- Sr$_2$CrNbO$_6$ (C2/m, No. 12), +3% uniaxial deformation along [010], cell otherwise fixed: PBEsol (remark: not the ground state; without LO-TO splitting) highest phonon wavenumber at q = 0 (without LO–TO splitting) 776 1/cm
- GaBAs$_2$ (R3m, No. 160), under 7.5 GPa pressure: PBEsol (remark: without LO-TO splitting) highest phonon wavenumber at q = 0 (without LO–TO splitting) 676 1/cm
- NbRh (Cmmm, No. 65): optB88-vdW DOS near E$_F$ (about ±0.2 eV) 0.913 states/eV per atom, mean carrier speed at the Fermi energy 3.984 10⁵ m/s
- Ni2PtAg3Bi6 (R-3), +1% biaxial strain in the (0001) plane, other dimensions held: WC computed band-gap energy 0.00 eV
- BaB$_2$HfO$_6$ (R$\bar{3}$, No. 148): PBEsol (remark: without LO-TO splitting) highest phonon wavenumber at q = 0 (without LO–TO splitting) 1249 1/cm
- CuAl$_5$ (C2/m, No. 12): PBEsol volume per atom 15.2 Å3/atom
- FrKI2 (R-3m): PET-MAD-S 1.6 (machine-learned potential) volume per atom 53.6 Å3/atom
- Sr2Y (R-3m): r2SCAN E$_f$ 0.21 eV atom⁻¹
- Cd$_3$Hg$_3$SeTe$_5$ (Pmm2, No. 25): PBEsol (remark: without LO-TO splitting) highest phonon wavenumber at q = 0 (without LO–TO splitting) 166 1/cm
- Ni$_8$Sn (I4/mmm, No. 139), (001) plane strained biaxially by -3%: r2SCAN DOS near E$_F$ (about ±0.2 eV) 1.036 states/eV per atom, spin polarization near E$_F$ -63.47 %, highest spin magnetic moment among all atomic sites 0.596 Bohr magnetons, elastic strain energy 18.03 meV atom⁻¹, average in-plane stress (σ$_{xx}$ + σ$_{yy}$)/2 (tensile > 0) -9.096 GPa
- BaCuSn$_3$ (I4mm, No. 107), (100) plane strained biaxially by +0.5%: BEEF-vdW computed band-gap energy 0.00 eV
- Ti2Sn (P63/mmc), at 8 GPa: vdW-DF3-opt2 (remark: doubtful: the average over energy may be far from the value at the Fermi level itself, and can even change the other way) DOS near E$_F$ (about ±0.2 eV) 0.548 states/eV per atom
- SnSi$_2$Ge$_3$ (I$\bar{4}$m2, No. 119): LC-ωPBE computed E$_g$ (direct) 5.218 eV
- Al4P3As (P-4m2): r2SCAN conduction-band effective mass 0.31 m0
- SnWS$_4$ (P$\bar{6}$m2, No. 187): rVV10 DOS near E$_F$ (about ±0.2 eV) 0.102 states/eV per atom
- V$_4$Au$_3$ (P6/mmm, No. 191): PET-OMat-S (machine-learned potential) E$_f$ 0.23 eV atom⁻¹
- Pd$_2$Cd$_5$Cu (Cmmm, No. 65): PET-OMat-S (machine-learned potential) (remark: doubtful: it relaxed to a cell whose proportions differ from the given one's by over 8%) incompressibility 89 GPa
- W$_2$SnS$_3$Se$_3$ (Cm, No. 8): TASK computed band-gap energy 0.57 eV
- dititanium carbide (P4$_2$/mnm, No. 136): MS-B86bl E$_f$ -0.69 eV atom⁻¹
- CaMg3Sc2Ag6 (I4mm): PET-OMAD-S (machine-learned potential) aggregate shear-wave velocity V$_S$ 1.886 km s⁻¹, Θ$_D$ (elastic) 234.9 K
- Ca$_2$CdTe$_2$S (Immm, No. 71), cell parameters taken from Ca$_2$MgTe$_2$S: PBEsol computed band-gap energy 0.77 eV
- SrHfNb2O8 (P-3m1): PBEsol lowest q = 0 optical phonon frequency ν$_{opt}$ (minus sign if imaginary) -63.97 1/cm, mean clamped-ion dielectric constant 3.683, directionally averaged long-wavelength refractive index 1.919, optical birefringence (extraordinary minus ordinary) -0.049
- Ag$_2$ZnSiO$_4$ (Pc, No. 7), (001) plane strained biaxially by -3%: HSE06 computed band-gap energy 2.17 eV
- GdHBr$_2$ (P6$_3$/mmc, No. 194): LDA (VWN) highest spin magnetic moment among all atomic sites 6.953 Bohr magnetons
- CdHg$_2$Zn$_2$Se$_5$ (I$\bar{4}$m2, No. 119): Stillinger-Weber (force field) (remark: without LO-TO splitting) highest phonon wavenumber at q = 0 (without LO–TO splitting) 318 1/cm
- AgInGa (Ima2, No. 46), cell parameters taken from AgInSn: HSE06 DOS near E$_F$ (about ±0.2 eV) 0.380 states/eV per atom
- WRu$_2$Cu (P4/mmm, No. 123): PBEsol DOS near E$_F$ (about ±0.2 eV) 1.187 states/eV per atom, mean carrier speed at the Fermi energy 3.768 10⁵ m/s, isotropic shear modulus μ (Hill approximation) 99.11 GPa, E$_{Hill}$ 264.5 GPa, elastic stiffness constant C$_{11}$ 400.9 GPa, elastic stiffness constant C$_{12}$ 188.3 GPa
- CdZnTe2 (Pmc21): PET-MAD-S 1.6 (machine-learned potential) volume per atom 31.7 Å3/atom
- Ba2LaRuO6 (P-1), +0.5% biaxial strain in the (100) plane: HSE06 (remark: not the ground state) volume per atom 15.6 Å3/atom; vs expt.: unstrained Ba2LaRuO6 (P-1): volume 15.59 Å³/atom (diffraction)
- ordered CdSe$_{0.5}$Te$_{0.5}$ (I$\bar{4}$2d, No. 122), under 1 GPa pressure: SevenNet-0+D3(BJ) (machine-learned potential) (remark: without LO-TO splitting) highest phonon wavenumber at q = 0 (without LO–TO splitting) 184 1/cm
- Hg$_2$OS (Cm, No. 8): SevenNet-l3i5 (machine-learned potential) lowest q = 0 optical phonon frequency ν$_{opt}$ (minus sign if imaginary) 15.91 1/cm
- GeSi$_6$C (P3m1, No. 156): PET-MAD-S 1.6 (machine-learned potential) volume per atom 17.9 Å3/atom